With r2SCAN, we obtain for the (100) face of hafnium germanate (HfGeO4) (Cmmm, no. 65) (d_slab = 12.9 Å) a calculated band gap of 1.7 eV. Calculations on Ca substituting for Sc (site 2 of 3) in ScYN2 (P3m1) (1 in 9) with PBE yield a lattice constant a of 3.356 Å, a lattice constant c of 16.39 Å, a mean distance from the doped site to its 6 nearest neighbours of 2.449 Å and a change in volume per atom of 1.539 %. With PBEsol, we obtain for Cd2AsBr (P3m1, no. 156) a lattice constant a of 4.163 Å and a lattice constant c of 7.058 Å. With r2SCAN, we obtain for the neutral P vacancy in In3PAsSb (Imm2, no. 44) (calculated in a cell of 30 atoms) a mean outward shift of the defect site's first shell of neighbours of -0.278 Å and a largest shift of a host atom of 0.534 Å. Calculations on the (11-20) face of zinc silicon nitride (ZnSiN2) (R3m, no. 160) (d_slab = 7.6 Å) with optB88-vdW yield an ionization energy of 5.7 eV. With PBEsol, we obtain for the neutral S vacancy in ordered PbS0.5Se0.5 (R-3m, no. 166) (calculated in a cell of 28 atoms) a mean outward shift of the defect site's first shell of neighbours of -0.057 Å and a largest shift of a host atom of 0.064 Å. With SevenNet-l3i5+D3(BJ) (machine-learned potential), we obtain for Ga2SeS (P3m1) a volume of 23 Å³/atom. Calculations on neutral H at an interstitial site in Al2Cu (P-3m1, no. 164) (+2% biaxial strain in the (0001) plane (cubic {111}), 27-atom supercell, Al-rich conditions) with SCAN (remark: doubtful: it includes the strain energy of another functional's geometry) yield a defect formation energy of 0.6 eV. Calculations on an I-on-S substitution in a sheet of GeSSe (substitution level 1/12) with PBEsol (remark: doubtful) yield a work function of 5.8 eV. Calculations on FeBr3 (R-3) with HSE06 yield a net moment of 1.2 μB/atom. Calculations on a neutral P vacancy (site 2 of 2) in Li8P2BrCl (P2/m) (24-atom cell, from the pure elements) with PBEsol yield a defect formation energy of 3.4 eV. Calculations on CeHf3O8 (Pm-3m) with HSE03 (remark: doubtful: it includes the strain energy of another functional's geometry) yield an energy of mixing from CeO2 and HfO2 in the Fm-3m structure of 47.06 meV/atom. Calculations on a (010) surface slab of AgAl3 (approximately 12 Å thick, {110} in cubic notation, with nickel replacing the outermost silver) with PBE yield a work function of 4.2 eV. Calculations on the (110) surface of L10 CoNi (P4/mmm) (6.9 Å film) with LDA (remark: doubtful: it includes the strain energy of another functional's geometry) yield a surface energy of 3.0 J/m2. With r2SCAN+rVV10, we obtain for a Mo-on-Ta substitution in ordered Ta0.5Nb0.5Co3 (Fm-3m, no. 225) (substitution level 1/4) a density of states within about 0.4 eV of the Fermi level of 0.823 states/eV per atom. With PBEsol, we obtain for TaVF(010) surface (Cm, no. 8) (d_slab = 7.6 Å) (remark: doubtful: it includes the strain energy of another functional's geometry) a surface energy of 1.9 J/m2. With PBE, we obtain for neutral Ge on the C site in Si2CGe (R3m, no. 160) (+0.5% biaxial strain in the (0001) plane of the ordered structure, 28-atom supercell) a density of states within about 0.4 eV of the Fermi level of 0.193 states/eV per atom. With revTPSS, we obtain for Sc substituting for Ta (8-fold site) in hexagonal Ta5Si3 (P63/mcm) (1 in 20) a density of states within about 0.4 eV of the Fermi level of 0.654 states/eV per atom. Calculations on a Ga-on-Si substitution (site 4 of 5) in Sn5Ge2Si5 (Pmm2, no. 25) (substitution level 1/10) with PBEsol yield a substitution energy of -0.1 eV. Calculations on BAlN2(010) surface (Pmn21, no. 31) (d_slab = 5.0 Å) with LDA yield a work function of 4.7 eV. Calculations on HfTi2N3 (P-3m1, no. 164) with r2SCAN yield a lattice constant a of 3.083 Å and a lattice constant c of 7.466 Å. With LDA, we obtain for Sr2ZrMnO6 (P4/mmm, no. 123) a net moment of 0.3 μB/atom. Calculations on dimanganese phosphide (Mn2P) (P-62m, no. 189) with PBE yield a density of states within about 0.4 eV of the Fermi level of 0.866 states/eV per atom, a spin polarisation near the Fermi level of 27.36 % and a largest spin moment on one atom of 2.692 μB. In experiments on it, the ordered moment is 1.68 μB (hexagonal, for Mn, 4.2 K, Mn II site). With PBE+D3(BJ), we obtain for stannous oxide (SnO) (Pmn21, no. 31) a volume of 19 Å³/atom. As measured, SnO (P4/nmm) has a volume of 17.46 Å³/atom (diffraction).